Calculated properties

formula & symmetry & case & observed & theory & result \\
\hline
MgAg$_{2}$Zn & No. 123 & - & MgAg2Zn (Fm-3m): volume 16.78 Å³/atom (diffraction) & PET-OMAD-S (machine-learned potential) & V/N 16 Å3/atom \\
TaMn$_{4}$Mo$_{5}$ & No. 123 & - & - & PET-OMat-S (machine-learned potential) & bulk modulus B 174 GPa \\
Sn2PbCdTe4 & Cmmm & - & - & r2SCAN meta-GGA & G$_{Hill}$ 22.66 GPa; VRH Young's modulus 58.35 GPa; ν$_{H}$ 0.287; polycrystalline longitudinal elastic wave velocity v$_{l}$ 3.301 km s⁻¹; polycrystalline shear wave velocity 1.803 km s⁻¹; Debye temperature from elastic constants 189.0 K \\
orthorhombic SiS2 & Ibam & -1.5% biaxial strain in the (010) plane & unstrained SiS2 (Ibam): volume 24.65 Å³/atom (diffraction) & HSE06+D3 & V/N 26 Å3/atom \\
ZnHgSSe & No. 156 & - & - & evGW@r2SCAN & theoretical direct gap E$_{g}$,dir 1.349 eV \\
Mn$_{2}$FeAs & No. 216 & - & - & PET-OMat-S (machine-learned potential) & bulk modulus B 186 GPa \\
Al$_{2}$SeSCl$_{2}$ & No. 6 & +2.4% uniaxial strain along [010] & - & G0W0+BSE & ground-state direct-exciton binding energy 0.547 eV; E$_{X}$ (lowest bright state) 5.329 eV; reflectivity R(λ = 589 nm) 11.00 %; refractive index at 589 nm 1.992 \\
Hg$_{3}$ZnS$_{2}$Se$_{2}$ & No. 35 & - & - & PET-OMat-S+D3(BJ) (machine-learned potential) & V/N 26 Å3/atom \\